Computed values

crystal & space group & system & method & remark & result & measured \\
\hline
MgCo2O3 & Immm & - & PBE+U & - & cell volume per atom 9.5 Å³/atom & - \\
Bi₂Al₂As₃I₃ & - & 2D form, on the lattice of Bi2Al2As3Br3 & rVV10 & doubtful & EA 4.15 eV & - \\
monoclinic Pt₃PdGeSi₃ & Pm & -0.5% biaxial strain in the (100) plane & DFT-PBE & - & longest Ge–X distance (X = first-shell neighbor) 2.931 Å; ε_⊥ (normal to the (100) plane) 0.525 % & - \\
SnSi3Ge4 & P-4m2 & +1.6% uniaxial strain along [001], other dimensions held & HSE06@PBE & - & calculated minimum direct band gap 0.958 eV & - \\
triclinic Si₉Ge₃N₁₆ & P1 & - & DFT-PBE & - & Voigt–Reuss–Hill shear modulus 119.2 GPa; modulus of elasticity (Hill average) 299.4 GPa; VRH Poisson's ratio 0.256; v_L (polycrystal) 9.939 km/s; v_t (polycrystal) 5.688 km/s & - \\
monoclinic Co₂CuAl₅ & Pm & - & DFT-PBE & - & density of electronic states g(E) within roughly 0.2 eV on either side of the Fermi level 0.387 states/eV per atom & - \\
orthorhombic SnGeSi₄ & Imm2 & -1.5% biaxial strain in the (001) plane & DFT-PBEsol & - & energy relative to the unstrained structure 4.560 meV per atom; half-trace of the in-plane stress tensor (compression negative) -2.157 GPa & - \\
GaAsSe₂Te & - & 2D form, on the lattice of ScAsSe2Te & DFT-PBEsol & doubtful & ionization energy 5.63 eV & - \\
Cu3Au-type Pt₃Zn & - & - & DFT-PBEsol & - & cell volume per atom 14.5 Å³/atom & volume = 14.75 Å³/atom (diffraction) \\
Ga2AlN3 & P3m1 & +6.75% shear strain between [1-100] and [0001] & WC & - & average electron effective mass 0.18 mₑ & - \\
Hg2Bi & Fd-3m & - & DFT-PBE & - & formation energy per atom 0.21 eV per atom & - \\
rutile TiO2 & P42/mnm & +0.75% uniaxial strain along [001] & revPBE & - & calculated energy gap 1.89 eV & unstrained TiO2 (rutile, P42/mnm): band gap = 3.0 eV \\
orthorhombic Ba₂WO₅ & Pnma & - & DFT-PBE & - & cell volume per atom 16.0 Å³/atom & - \\
Bi2O2Se & I4/mmm & +3% uniaxial strain along [001] & DFT-PBEsol & - & average lateral strain -0.548 % & - \\
rhombohedral Ga₂Al₃P₅ & R3m & - & PET-OMAD-S (machine-learned potential) & - & formation energy per atom -0.50 eV per atom & - \\
rhombohedral SnPbSi₆ & R3m & - & revPBE & - & cell volume per atom 24.7 Å³/atom & - \\